Task: estimate the GGA-PBE result for MgCu2-type ScAl2.
Answer: density 3.009 g/cm³, mean distance to the nearest neighbour 2.837 Å, lattice constant a 7.587 Å and mean distance from the Sc site to its 16 nearest neighbours 3.180 Å
Measurements on it find a density of 3.017 g/cm³ (X-ray density) and a = 7.58 Å (powder XRD).

Q: What does GGA-PBEsol give for orthorhombic Pt2InBi (No. 31)?
A: The density is 14.87 g/cm³, the mean distance to the nearest neighbour is 2.757 Å, the lattice constant a is 4.224 Å, the lattice constant b is 6.707 Å, the lattice constant c is 5.626 Å and the mean distance from the Bi site to its 6 nearest neighbours is 2.931 Å.

Task: estimate the GGA-PBEsol result for orthorhombic Sc2GaAl2As5 (No. 44).
Answer: density 3.959 g/cm³, mean distance to the nearest neighbour 2.491 Å, lattice constant a 4.061 Å, lattice constant b 21.25 Å, lattice constant c 5.719 Å and mean distance from the As site to its 4 nearest neighbours 2.527 Å

Q: What does GGA-PBE give for rhombohedral Pb2CGe (No. 160)?
A: The density is 7.993 g/cm³, the mean distance to the nearest neighbour is 2.444 Å, the lattice constant a is 4.116 Å, the lattice constant c is 21.20 Å and the mean distance from the Pb site to its first shell of neighbours is 2.426 Å.